1. NiAg in P-6m2: LDA Debye temperature derived from elastic moduli 336.9 K
2. monoclinic InGaN₂ in Cm: PET-OMat-S (machine-learned potential) (remark: without LO-TO splitting) highest Γ-point phonon frequency 639 cm-1
3. trigonal In₂Ga₂SSe₃ in P3m1, -3% strain along [112̄0], no Poisson relaxation: HSE06 calculated E_g (direct) 1.482 eV
4. ε-titanium(II) hydride: PET-OMat-S (machine-learned potential) elastic constant C44 1.05 GPa, Voigt-Reuss-Hill Poisson ratio ν_VRH 0.465, polycrystalline longitudinal sound velocity 6.087 km/s, speed of sound (shear waves, polycrystal) 1.555 km/s, Debye temperature derived from elastic moduli 273.9 K
5. monoclinic Sn₂ZnO₃ in C2/m: LAK (remark: doubtful) conduction-band effective mass 0.47 mₑ
6. tetragonal SrAl₂HfO₆ in P4/mmm: PBE conduction-band effective mass 0.60 mₑ
7. tetragonal BaAl₂ZrO₆ in I4̄2m: MACE-MPA-0+D3(BJ) (machine-learned potential) (remark: without LO-TO splitting) highest Γ-point phonon frequency 686 cm-1
8. tetragonal Sr₂PbTi₃O₉ in P4/mmm, at a pressure of 8 GPa: r2SCAN volumetric change -3.806 %
9. tetragonal NiMn in P4/mmm, [001] axis strained uniaxially by -1.5%: r2SCAN (remark: doubtful) density of electronic states g(E) within roughly 0.4 eV on either side of the Fermi level 0.651 states/eV per atom
10. α-quartz silicon(IV) oxide, at a pressure of 4 GPa: Vashishta (force field) average volume per atom 11.5 A^3/atom [measured: SiO2 (P3221) at ambient pressure: volume = 12.56 Å³/atom (diffraction)]
11. cubic PbSnHfZrO₆ in F4̄3m: PBEsol theoretical density 8.218 g/cm^3, mean distance to the closest neighbouring atom 2.224 angstrom, a 8.238 angstrom, avg. NN distance at the Zr site (6 neighbors) 2.069 angstrom
12. tetragonal YScInN₃ in I4mm, under biaxial strain of +2% in the (100) plane, other dimensions fixed: GLLB-SC conduction-band effective mass 0.22 mₑ
13. B2 HfPt: MACE-MPA-0 (machine-learned potential) Voigt–Reuss–Hill shear modulus 32.12 GPa, E_Hill 90.68 GPa, elastic constant C11 191.8 GPa, elastic constant C12 160.8 GPa, elastic constant C44 52.09 GPa, Voigt-Reuss-Hill Poisson ratio ν_VRH 0.412
14. monoclinic Hf₆CN₅ in C2/m: PBE average volume per atom 11.8 A^3/atom
15. CsCl-type LaZn in Pm3̄m: r2SCAN (remark: without LO-TO splitting) highest Γ-point phonon frequency 117 cm-1
16. LaYTe6, sheet, +3% biaxial strain in its plane: PBE electron work function 5.15 eV
17. orthorhombic ZrTiSi₂ in Pmmm: WC (remark: doubtful: it includes the strain energy of another functional's geometry) formation energy per atom -0.57 eV/atom
18. orthorhombic HfSnGe₂O₈ in Cmm2: PBE (remark: doubtful: it includes the strain energy of another functional's geometry) formation energy per atom -1.99 eV/atom
19. cubic Tl₄SnS₄ in P4̄3m: LDA average volume per atom 27.5 A^3/atom [measured: Tl4SnS4 (P21/c): volume = 28.52 Å³/atom (293 K, diffraction)]
20. tetragonal W₂Si₃C₅ in I4̄m2, biaxial ε_∥ = -3%, (001) plane: PBEsol (remark: doubtful) E_strain 24.63 meV per atom
21. trigonal ReTe₂ (rhenium ditelluride) in P3̄m1: rVV10 net magnetization 0.35 μB per atom
22. monoclinic HfGe₂Si₃N₈ in Pm, under biaxial strain of +1.6% in the (100) plane, other dimensions fixed: r2SCAN (remark: doubtful) direction-averaged hole mass m_h (harmonic mean) 1.560 mₑ
23. HfTiSi2 in Pmn21, -2.25% biaxial strain in the (001) plane: PBE+D3(BJ)-ATM+SOC density of electronic states g(E) within roughly 0.2 eV on either side of the Fermi level 0.282 states/eV per atom
24. Ba2FeNbO6 in P4/mmm, +3.6% uniaxial strain along [001], other dimensions held: PET-OMat-S (machine-learned potential) (remark: not the ground state) E_strain 9.664 meV per atom, axial stress under uniaxial loading (tensile positive) 5.743 GPa